[GW (G0W0 from PBE)] InBN2 (#156): theoretical lowest direct bandgap = 1.564 eV
[PET-OMat-S (machine-learned potential)] SnCdSSe, 2D sheet, biaxially strained in plane by -0.8% (remark: without LO-TO splitting): highest phonon wavenumber at q = 0 (without LO–TO splitting) = 264 cm^-1
[DFT-PBEsol] Li2CoNiO4 (Imma), started as Imma (form 1): lattice constant a = 5.605 Å, cell length b = 5.635 Å, c lattice constant = 8.190 Å, mass density = 5.020 g cm⁻³, nearest-neighbor distance averaged over all atoms = 1.939 Å, shortest Ni nearest-neighbor distance = 1.915 Å
[PET-OMat-S (machine-learned potential)] cadmium(II) oxide (#225): bulk modulus = 122 GPa; vs experimental value: bulk modulus 140 GPa
[DFT-r2SCAN] Sr2HfSnO6 (#225): mean atomic volume = 13.6 Å³ per atom
[PBE+D3(BJ)] Nb2WVS8 (#156): mass density = 5.241 g cm⁻³, nearest-neighbor distance averaged over all atoms = 2.423 Å, lattice constant a = 3.225 Å, c lattice constant = 23.82 Å, V-site bond length averaged over the 6 nearest neighbours = 2.371 Å
[DFT-PBE] Zr2V2GeSi (#99): mass density = 6.375 g cm⁻³, nearest-neighbor distance averaged over all atoms = 2.630 Å, lattice constant a = 3.708 Å, c lattice constant = 7.293 Å, mean first-shell distance at the Zr site = 2.984 Å
[GLLB-SC] Sn2S3Se (P3m1), -1.5% biaxial strain in the (11-20) plane: theoretical lowest direct bandgap = 1.638 eV
[DFT (LDA)] AlBN2 (#187): mean atomic volume = 11.8 Å³ per atom
[DFT-PBEsol] Mg2HfTiO6 (#123): lowest q = 0 optical phonon frequency ν_opt (minus sign if imaginary) = -282.1 cm^-1
[PET-OMat-S (machine-learned potential)] AuPdSi2 (#63) (remark: doubtful: it relaxed to a cell whose proportions differ from the given one's by over 8%): lowest q = 0 optical phonon frequency ν_opt (minus sign if imaginary) = -70.46 cm^-1
[vdW-DF-C09] NiP2SnSe6 (#5): net magnetic moment μ = 0.17 μB/atom
[DFT-PBE] hcp elemental silver: lattice constant a = 2.937 Å, c lattice constant = 4.783 Å, mass density = 10.03 g cm⁻³, nearest-neighbor distance averaged over all atoms = 2.931 Å, minimum first-shell coordination distance d_min of Ag = 2.931 Å, maximum first-shell Ag–neighbour separation r_max = 2.937 Å; vs experimental value: a = 2.93, c = 4.79 Å (diffraction); Ag (Fm-3m): density 10.5 g/cm³ (bulk)
[DFT (LDA)] NaCrSe2 (#166), ε_[1-100] = -0.75%, uniaxial (remark: doubtful): m_e* = 0.33 m_e
[DFT-PBEsol] HgZn3S3Se (#156), ε_[1-100] = +1%, uniaxial: lattice constant a = 3.934 Å, c lattice constant = 12.94 Å, mass density = 5.513 g cm⁻³, nearest-neighbor distance averaged over all atoms = 2.365 Å, minimum first-shell coordination distance d_min of S = 2.312 Å, maximum first-shell S–neighbour separation r_max = 2.514 Å
[DFT-PBEsol] Sr2HfTiO6 (#87), (001) in-plane biaxial strain of -1.5%, no out-of-plane cell relaxation: E(ε) − E(0) = 7.505 meV/atom, mean biaxial stress (tension positive) = -6.194 GPa
[Tersoff (force field)] Ge5Si3 (#156), under 0.5 GPa pressure: mean atomic volume = 21.5 Å³ per atom
[DFT-r2SCAN] Co3PtNi8 (C2/m): net magnetic moment μ = 1.01 μB/atom
[GFN1-xTB (tight binding)] Rh (Fm-3m), at 5 GPa: mean atomic volume = 13.9 Å³ per atom; vs experimental value: Rh (Fm-3m) at ambient pressure: volume 13.75 Å³/atom (diffraction)
[PET-MAD-S 1.6+D3(BJ) (machine-learned potential)] MoWS2Se2 (#187): mean atomic volume = 19.2 Å³ per atom
[PBE+D3(BJ)] cadmium(II) iodide (#166): static dielectric constant ε_0 = 10.3; vs experimental value: CdI2 (phase not stated): static permittivity 5.4 (along c, infrared reflectivity)
[DFT-PBEsol] Al2Mo (#69): density of states N(E) averaged over approximately E_F ± 0.2 eV = 0.571 states/eV per atom, mean carrier speed at the Fermi energy = 6.256 10⁵ m/s, directionally averaged bare plasma frequency = 6.581 eV, orientationally averaged ρλ figure of merit = 7.829 10⁻¹⁶ Ω m²
[GW (G0W0 from PBE)] CdHgS2 (#156), ε_[0001] = +2%, uniaxial: theoretical lowest direct bandgap = 0.672 eV
[DFT-PBEsol] TiIrO4 (#65), ε_[001] = -2%, uniaxial: theoretical band gap = 0.00 eV